First-principles data

[BEEF-vdW] PdTl2 in I4/mcm, Cd substituting for Pd, 1 in 8: density of states within about 0.4 eV of the Fermi energy = 0.441 states/eV per atom
[HSE06] tetragonal intermetallic HfNbPd in P4/nmm, #129, (100) face, d_slab = 5.1 Å: WF = 3.68 eV
[rVV10] monoclinic hafnium tin platinum selenide (Hf₂Sn₂PtSe₁₀) in Cm, #8: volume = 25.8 Å³ per atom
[PBEsol] trigonal NbMoSeTe₃ in P3m1, #156, neutral F interstitial (Fᵢ), calculated in a cell of 24 atoms: density of states within about 0.4 eV of the Fermi energy = 0.523 states/eV per atom, total spin magnetic moment of the cell = 0.000 μ_B, highest spin moment of any atom = 0.000 μ_B
[r2SCAN] half-Heusler MnPtSn: lattice parameter along the a axis = 6.202 Å, volumetric mass density = 10.27 g/cc, avg. NN distance rNN = 2.686 Å, mean interatomic distance between platinum and its 8 nearest neighbouring atoms = 2.686 Å; vs measured: a = 6.263 Å (diffraction)
[r2SCAN] intermetallic IrCo₂Ni, (112̄0) surface slab, around 8 angstroms thick, outermost cobalt swapped out for platinum: density of states within about 0.2 eV of the Fermi energy = 0.920 states/eV per atom, spin polarization around the Fermi energy = -54.66 %, highest spin moment of any atom = 2.102 μ_B
[PET-OMat-S (machine-learned potential)] NbPtS2Se2 in Pm, sheet, 1 layer (remark: doubtful: it includes the strain energy of another functional's geometry): E_f = -0.56 eV atom⁻¹
[r2SCAN] rhombohedral yttrium scandium nitride (Y₃Sc₄N₇) in R3̄m, #166, neutral vacancy on the Sc sublattice (VSc) (site 2 of 2), calculated in a cell of 42 atoms (remark: doubtful: the moment doesn't fit the electron count, so bands are partly filled on this k-mesh): total spin magnetic moment of the cell = 2.125 μ_B, highest spin moment of any atom = 0.291 μ_B